DFT-PBE predicts that MoNb (R-3m) has a density of states within about 0.4 eV of the Fermi level of 0.655 states/eV per atom.
r2SCAN+rVV10 gives a sheet of GeIn2Te4 (R3m) (1 layer) (remark: doubtful) a work function of 5.28 eV.
DFT-HSE06 predicts that cubic perovskite BaRuO3 (Pm-3m) has a calculated band gap of 0.00 eV.
r2SCAN+D3(BJ) predicts that ordered Cd0.5Zn0.5O (Pmc2_1) has a calculated band gap of 0.43 eV.
DFT-PBE predicts that a (10-10)-oriented surface of InPtLa (P-62m) (13.4 Å thick layer) has a surface energy of 1.03 J/m2.
DFT-r2SCAN gives Ti3Cd2O8 (R-3m) a density of 4.951 g/cm³, a mean distance to the nearest neighbour of 1.988 Å, a lattice constant a of 6.074 Å, a lattice constant c of 15.63 Å and a mean distance from Cd to its 4 nearest neighbours of 2.166 Å.
mBJ predicts that a germanium substitutional on gallium in chalcopyrite GaLiTe2 (substituted fraction x = 1/10) has a net spin moment of the cell of 1 μB and a largest spin moment on one atom of 0.143 μB.
DFT-PBEsol gives a (111) film of Ag3In (about 10 Å thick, with Sn for the outermost In) a work function of 4.46 eV.
MACE-MPA-0 (machine-learned potential) predicts that Al2InScO6 (R3) has a shear modulus (Hill average) of 96.71 GPa, a Young's modulus (Hill average) of 243.8 GPa, an elastic constant C11 of 356.2 GPa, an elastic constant C12 of 151.8 GPa, an elastic constant C13 of 85.98 GPa and an elastic constant C33 of 228.1 GPa.
PET-OMat-S (machine-learned potential) predicts that Zn2Co3 (P3m1) has an elastic constant C44 of 57.07 GPa.
SevenNet-l3i5+D3(BJ) (machine-learned potential) gives AlN a volume of 10.4 Å³/atom. In experiments on it, the volume is 10.43 Å³/atom (diffraction).
r2SCAN+D3(BJ) predicts that a 2D form of BiSbS3 (Cm) (2-layer slab) (remark: doubtful) has a hole mass (harmonic mean over directions) of 2.260 m_e.
revPBE+D3(BJ) predicts that a (010)-oriented surface of gamma-AlH3 (7.3 Å thick layer) (remark: doubtful: the cells may differ in a second way, such as a distortion that only some of them made, so their differences needn't come from the stated change) has a surface energy of 0.47 J/m2.
MACE-MPA-0 (machine-learned potential) predicts that a neutral titanium vacancy (next to 4 Ni, 2 Pt, 5 Si and 4 Ti) in NiPtTi2Si2 (Pmc2_1) (24 atoms per supercell, pure elements as reference) has a formation energy of 2.92 eV.
DFT-r2SCAN predicts that a neutral aluminum-on-indium antisite defect in InAlGaScO6 (R3) (40 atoms per supercell) has a mean outward shift of the defect site's first shell of neighbours of -0.167 Å and a largest shift of a host atom of 0.224 Å.
DFT-PBEsol predicts that a (10-10)-oriented surface of 6H-ZnS (10.8 Å thick layer) (remark: doubtful: it includes the strain energy of another functional's geometry) has a surface energy of 0.89 J/m2.
DFT-PBE predicts that SnGe2N4 (P21/m) has a lattice constant a of 8.368 Å, a lattice constant b of 3.227 Å, a lattice constant c of 8.429 Å, a density of 5.349 g/cm³, a mean distance to the nearest neighbour of 1.887 Å and a β of the conventional cell of 119.2 °.
PBE+D3(BJ) gives Lu4AlGa3O12 (R3) an electron effective mass of 0.34 m_e.
PBE+rVV10L predicts that the (001) surface of fcc Ir (Fm-3m) (5.8 Å film) has a density of states within about 0.2 eV of the Fermi level of 1.185 states/eV per atom.
PBE+D3(BJ) gives a 2D form of NbSeTe (P6_3mc) (3-layer slab) a density of states within about 0.2 eV of the Fermi level of 1.014 states/eV per atom.
MACE-MPA-0 (machine-learned potential) gives NaK3TeSeO8 (P3m1) a volume of 17.8 Å³/atom.
HSE06@PBE predicts that CSi5N8 (I-4) has a calculated widest gap near the Fermi level of 3.659 eV and a calculated gap between filled and empty levels of 3.659 eV.
PET-OMAD-S (machine-learned potential) gives a (110)-oriented surface of VTaC2 (P4/mmm) (4.3 Å thick layer) a surface energy of 1.62 J/m2.
LAK gives a neutral aluminum-on-indium antisite defect in Al3InC3 (P-6m2) (28 atoms per supercell) a density of states within about 0.4 eV of the Fermi level of 0.140 states/eV per atom.